Computed values

In the lab, TlAsS2 (P21/c) shows a volume of 25.86 Å³/atom (diffraction). With r2SCAN+D3, we obtain for TlAsS2 (space group P21/c) an atomic volume of 26.0 Å³/atom.
Experiment gives ScRu (Pm-3m) a = 3.203 Å (CsCl type). With rVV10, we obtain for CsCl-type ScRu a lattice parameter a of 3.228 Å.
With r2SCAN0, we obtain for calcite-type manganese(II) carbonate a calculated band gap Eg of 6.84 eV.
With BLYP, we obtain for Ce₇Ni₃ (space group #186) a formation enthalpy of -0.28 eV atom⁻¹.
In the lab, ZnSeO3 (α) shows a formation enthalpy of -1.32 eV/atom (298 K, approximate, derived from dissolution enthalpy, acid solution calorimetry). With revPBE+D3, we obtain for zinc selenite (ZnSeO₃) (space group #61) a formation enthalpy of -1.00 eV atom⁻¹.
Experiment gives Mg4Nb2O9 (P-3c1) a formation enthalpy of -4424 kJ/mol (powder, DSC heat of reaction of MgO with Nb2O5). Calculations on Mg4Nb2O9 (space group P-3c1) with r2SCANh yield a formation enthalpy of -3.02 eV atom⁻¹.
Experimentally, Nb5Si3 (I4/mcm) has a volume of 16.03 Å³/atom (diffraction). Calculations on pentaniobium trisilicide (Nb₅Si₃) (space group #140) with rev-vdW-DF2 yield an atomic volume of 16.1 Å³/atom.
With optB86b-vdW, we obtain for CaSnSiO5 (space group C2/c) a formation enthalpy of -2.67 eV atom⁻¹.